Simulation summary

crystal; symmetry; theory; computed band gap [eV]; measured
ZnTe; P63mc; PBEsol; 1.25; ZnTe (F-43m): band gap 2.26 eV
AlAsIn2N2; P3m1; PBEsol+D3(BJ); 0.00; -